First-principles data

With PBE+D3(BJ), we obtain for tetragonal AuSbF2Br2 in No. 99 an electronic DOS in a window of about ±0.2 eV centered on the Fermi energy of 0.143 states/eV per atom.
Calculations on orthorhombic Co2Cu2Al in No. 44 (-1.5% uniaxial strain along [100], other dimensions held) with optB88-vdW yield an electronic DOS in a window of about ±0.2 eV centered on the Fermi energy of 0.655 states/eV per atom, a spin polarization near EF of -36.47 % and a largest local spin magnetic moment μ_spin of 1.381 μ_B.
With DFT-r2SCAN, we obtain for cubic ordered Ba0.75Ca0.25 in No. 225 an electronic DOS in a window of about ±0.2 eV centered on the Fermi energy of 1.618 states/eV per atom and an energy difference ΔE with respect to the P63/mmc phase of -11.41 meV/atom.
With DFT-r2SCAN, we obtain for orthorhombic IrNiGeSi in No. 26 (-1.5% uniaxial strain along [010]) an electronic DOS in a window of about ±0.2 eV centered on the Fermi energy of 0.300 states/eV per atom.
Calculations on rhombohedral CdGePSb in No. 160 with RPBE yield an electronic DOS in a window of about ±0.2 eV centered on the Fermi energy of 0.519 states/eV per atom and an average Fermi velocity of 3.762 10⁵ m/s.
With DFT-PBEsol, we obtain for D019 Ti3Sn in P63/mmc an electronic DOS in a window of about ±0.2 eV centered on the Fermi energy of 1.028 states/eV per atom and a Tm of 1798 K. Experimentally, it has a melting point of 1666 °C.
With DFT (LDA), we obtain for AlB2-type tantalum diboride (+0.75% biaxial strain in the (0001) plane) an electronic DOS in a window of about ±0.2 eV centered on the Fermi energy of 0.306 states/eV per atom, an average Fermi velocity of 9.212 10⁵ m/s, a strain energy of 1.765 meV/atom and a mean biaxial stress (tension positive) of 4.409 GPa.
With PBEsol+SOC, we obtain for Hf4Al2CN in P-3m1 an electronic DOS in a window of about ±0.2 eV centered on the Fermi energy of 0.359 states/eV per atom.
With DFT-PBEsol, we obtain for tetragonal Ta2Ir3Cu3 in No. 115 (at 15 GPa) an electronic DOS in a window of about ±0.2 eV centered on the Fermi energy of 0.699 states/eV per atom.
Calculations on orthorhombic ordered Ba0.5Sr0.5RuO3 in No. 38 (+1% uniaxial strain along [001]) with DFT-r2SCAN yield an electronic DOS in a window of about ±0.2 eV centered on the Fermi energy of 0.605 states/eV per atom.
Calculations on Pt3Zn3AlSn in Amm2 (at 12 GPa) with r2SCAN+rVV10 yield an electronic DOS in a window of about ±0.2 eV centered on the Fermi energy of 0.263 states/eV per atom.
With DFT-PBEsol, we obtain for Mn3Co3Sn2 in Amm2 (-3% biaxial strain in the (001) plane) an electronic DOS in a window of about ±0.2 eV centered on the Fermi energy of 1.234 states/eV per atom, a spin polarization near EF of -32.59 % and a largest local spin magnetic moment μ_spin of 2.188 μ_B.
Calculations on orthorhombic KInHf2Se6 in No. 38 (at 4 GPa) with DFT-PBEsol (remark: doubtful: the cell's symmetry or starting geometry may have kept it from a lower structure) yield an electronic DOS in a window of about ±0.2 eV centered on the Fermi energy of 0.249 states/eV per atom.
Calculations on hexagonal RuPt in No. 187 (at 6 GPa) with rev-vdW-DF2 yield an electronic DOS in a window of about ±0.2 eV centered on the Fermi energy of 1.381 states/eV per atom and an average Fermi velocity of 3.635 10⁵ m/s.
With vdW-DF-cx, we obtain for rhombohedral Sb2Se2Te in No. 160 (on the lattice of Ga2Se2Te) an electronic DOS in a window of about ±0.2 eV centered on the Fermi energy of 0.191 states/eV per atom.
Calculations on hexagonal MoPt in No. 187 (-3% biaxial strain in the (0001) plane, other dimensions held) with DFT-PBEsol yield an electronic DOS in a window of about ±0.2 eV centered on the Fermi energy of 0.719 states/eV per atom, an average Fermi velocity of 6.058 10⁵ m/s, a strain energy of 63.93 meV/atom and a mean biaxial stress (tension positive) of -24.28 GPa.
With PW91, we obtain for cubic diiron phosphide (Fe2P) in No. 225 (on the lattice of Ir2P) an electronic DOS in a window of about ±0.2 eV centered on the Fermi energy of 1.473 states/eV per atom, an average Fermi velocity of 2.198 10⁵ m/s, a spin polarization near EF of -74.18 % and a largest local spin magnetic moment μ_spin of 1.370 μ_B. In the lab, unstrained Fe2P (P-62m) shows an ordered moment of 0.92 μB (single crystal, for Fe, 77 K, polarized neutron diffraction at liquid-nitrogen temperature).
Calculations on HfVW2Si4 in Pmm2 (on the lattice of HfTiW2Si4) with DFT-PBE yield an electronic DOS in a window of about ±0.2 eV centered on the Fermi energy of 0.588 states/eV per atom.
Calculations on trigonal zirconium disulfide (ZrS2) in No. 164 (on the lattice of TiS2) with PBE+D3(BJ) yield an electronic DOS in a window of about ±0.2 eV centered on the Fermi energy of 0.116 states/eV per atom.
With DFT-r2SCAN, we obtain for monoclinic TiTaVSi6 in No. 3 (-1% biaxial strain in the (001) plane) an electronic DOS in a window of about ±0.2 eV centered on the Fermi energy of 0.266 states/eV per atom, a strain energy of 4.101 meV/atom and a mean biaxial stress (tension positive) of -4.808 GPa.
Calculations on BaPd2PAs in P4/mmm (+1% biaxial strain in the (001) plane) with DFT-PBEsol (remark: doubtful) yield an electronic DOS in a window of about ±0.2 eV centered on the Fermi energy of 0.391 states/eV per atom.
Calculations on orthorhombic IrMoO5 in No. 38 (+1.6% biaxial strain in the (001) plane, other dimensions held) with DFT-PBE (remark: doubtful) yield an electronic DOS in a window of about ±0.2 eV centered on the Fermi energy of 0.295 states/eV per atom.
With DFT-r2SCAN, we obtain for an isolated sheet of NbW3O8 an electronic DOS in a window of about ±0.2 eV centered on the Fermi energy of 0.110 states/eV per atom.
Calculations on Hf3Se2Te4 in P3m1 with DFT-PBE yield an electronic DOS in a window of about ±0.2 eV centered on the Fermi energy of 0.244 states/eV per atom.